Mo5W3N8 in C2/m / DFT-PBE (remark: doubtful: the cells may differ in a second way, such as a distortion that only some of them made, so their differences needn't come from the stated change) / density of states within about 0.4 eV of the Fermi level 0.444 states/eV per atom / energy relative to the Cm order 10.68 meV/atom
InB7N8 in Cmm2, at 8 gigapascals / GFN1-xTB (tight binding) / mean electron effective mass 1.00 electron masses
PdIrRu2Si8 in R3m, at 6 gigapascals / DFT-PBEsol / calculated band gap 0.00 eV
MoWSe4 in Pmma, +1% equibiaxial strain in (001), other strain components zero / r2SCAN+D3(BJ) / calculated smallest direct gap 1.382 eV [measured: unstrained MoWSe4 (alloy, P63/mmc): smallest direct gap 1.6 eV (80 K, reflectance)]
Mg4SSeTe2 in Aem2 / DFT (LDA) / volume 28.2 Å³ per atom
Ga3As2P in P3m1, on the lattice of In3As2P / DFT-PBEsol (remark: doubtful) / shear modulus (Hill average) 30.00 GPa / Young's modulus (Hill average) 60.37 GPa / elastic constant C11 61.49 GPa / elastic constant C12 2.40 GPa / elastic constant C13 -2.66 GPa / elastic constant C33 66.29 GPa
CsN2 in I4/mmm / DFT-PBE / density of states within about 0.2 eV of the Fermi level 0.781 states/eV per atom / mean Fermi velocity 3.168 10⁵ m/s
Ta2LiKO6 in R3, at 9 gigapascals / DFT-PBEsol / volume 11.3 Å³ per atom
PbMgLa2 in P63/mmc / MACE-MPA-0 (machine-learned potential) / elastic constant C44 13.90 GPa / Poisson's ratio (Hill average) 0.355 / longitudinal speed of sound in a polycrystal 2.846 km/s / transverse speed of sound in a polycrystal 1.350 km/s / elastic Debye temperature 142.8 K
ZrHfSr2O6 in I4/m / DFT-r2SCAN / calculated band gap 4.35 eV
HgCdMg4As4 in Pm / MACE-MPA-0 (machine-learned potential) (remark: without LO-TO splitting) / highest zone-center phonon frequency 235 cm⁻¹
Al6Ru3Ti in Amm2, at 10 gigapascals / DFT-PBEsol / density of states within about 0.2 eV of the Fermi level 0.401 states/eV per atom